Calculated properties

r2SCANh predicts that Zr3TiO8 (I-42m) has a static dielectric constant κ of 36.7.
Experimentally, BaGe2 (I41/amd) has a volume of 27.93 Å³/atom (diffraction). r2SCAN meta-GGA predicts that BaGe2 (Pnma) has a volume of 30.6 Å³ per atom.